DFT results

Al3As2B2P3 (R3m), biaxially strained by -1.5% in the (0001) plane; PBEsol (remark: doubtful: the gap is so narrow that the bands may be crossed or inverted); calculated smallest direct gap 0.551 eV
β-GaS (P63/mmc); HSE06+D3; calculated smallest direct gap 2.812 eV [expt.: smallest direct gap 2.92 eV (modulated reflectance at room temperature)]
tetragonal Ge3Ru2, under 3 GPa pressure; HSE06; calculated smallest direct gap 0.756 eV [expt.: Ge3Ru2 (high-temperature, P-4c2) at ambient pressure: band gap 0.34 eV (thermal gap)]
PdPtS8Sn2 (P-1); HSE06+D3(BJ); calculated smallest direct gap 1.714 eV